DFT results

LDA run on Ta5V (space group P-3m1, No. 164) finished: computed electronic band gap = 0.00 eV
HSE06+D3(BJ) run on 2H-S2Sn (space group P-3m1, No. 164) finished: computed electronic band gap = 2.32 eV [experiment: band gap 2.22 eV (single crystal, n-type, grown by chlorine vapor transport)]
HSE06 run on A15 GeV3 (space group Pm-3n, No. 223), [001], [110] shear strain component = +3.6% finished: computed electronic band gap = 0.00 eV [experiment: unstrained GeV3 (Pm-3n): band gap 0 eV (a metal, no gap)]
GW (G0W0@PBEsol) run on O6SeSrZr (space group P312, No. 149) finished: computed electronic band gap = 4.08 eV
HSE06 run on Hf2N2S (space group I4/mmm, No. 139) finished: computed electronic band gap = 2.53 eV
HSE06 run on Al2O5SrZn (space group C2, No. 5) finished: computed electronic band gap = 4.41 eV
HSE06 run on GaN5Sc4 (space group R-3m, No. 166) finished: computed electronic band gap = 1.37 eV
RS-DDH run on Ga4SeTe3 (space group Pm, No. 6), [100], [010] shear strain component = +4.5% finished: computed electronic band gap = 1.01 eV